[revPBE] zirconium nitride (ZrN) (P6_3/mmc, hexagonal): electronic density of states near the Fermi level (within about 0.2 eV) = 0.336 states/eV per atom, mean Fermi velocity ⟨vF⟩ = 5.766 10⁵ m/s
[r²SCAN] Ga2BiSe4 (P4/nnc), neutral Ga interstitial, 28-atom cell, from the pure elements: defect formation enthalpy ΔHf = 1.3 eV
[PET-MAD-S 1.6 (machine-learned potential)] zirconium silicide (Zr2Si) (I4/mcm, tetragonal), (101) facet, 4.1 Å slab: γ_surf = 2.0 J m-2
[SevenNet-l3i5+D3(BJ) (machine-learned potential)] KNa3Se2 (P-4m2): bulk modulus K = 25 GPa
[PBE] rutile HfO2 (P42/mnm): volume = 13 Å^3/atom [experimental value: HfO2 (P21/c): volume 11.53 Å³/atom (diffraction)]
[PBEsol] Co-Ag-Al compound CoAgAl2 (P4/mmm, tetragonal), (110) facet, 4.0 Å slab: electronic density of states near the Fermi level (within about 0.2 eV) = 0.693 states/eV per atom, spin polarization near the Fermi level = -11.58 %, maximum local spin moment = 0.519 μ_B
[PBEsol] Ba2SrCaTi4O12 (I4/mmm, tetragonal): conduction-band effective mass = 0.55 mₑ
[MACE-MPA-0 (machine-learned potential)] hafnium zirconium tin nitride (Hf2ZrSn3N8) (P1, triclinic), neutral zirconium on the tin site (site 2 of 3), 28 atoms per supercell, pure elements as reference: defect formation enthalpy ΔHf = -3.7 eV
[PBEsol] Rb2SbCl6 (Fm-3m, cubic): calculated band-gap energy = 0.0 eV
[RPBE] monoclinic Cr3Se4: electronic density of states near the Fermi level (within about 0.2 eV) = 0.290 states/eV per atom, spin polarization near the Fermi level = 99.61 %, maximum local spin moment = 3.463 μ_B [experimental value: ordered moment 4 μB (for Cr, 4.2 K, Cr I site)]
[PBEsol] AlCu (P4/mmm), (110) surface, 11.8 Å film: calculated band-gap energy = 0.0 eV [experimental value: bulk AlCu (body-centered orthorhombic): band gap 0 eV (metallic, no gap)]
[PBE] S (P3_121, trigonal), neutral sulfur vacancy, 24 atoms per supercell, pure elements as reference (remark: doubtful: it includes the strain energy of another functional's geometry): defect formation enthalpy ΔHf = 1.0 eV